{"formula": "beta-Ga2O3", "sg": "C2/m", "case": "(100) surface, 12.1 Å film", "measured": "electron affinity 4 eV (single crystal, (100) face, photoemission spectroscopy)", "xc": "DFT (PBE)", "electron affinity [eV]": 5.00}
{"formula": "ordered Cd0.5Zn0.5S (11-20) surface", "sg": "P3m1", "case": "5.9-Å-thick slab", "xc": "HSE06@PBE", "electron affinity [eV]": 3.60}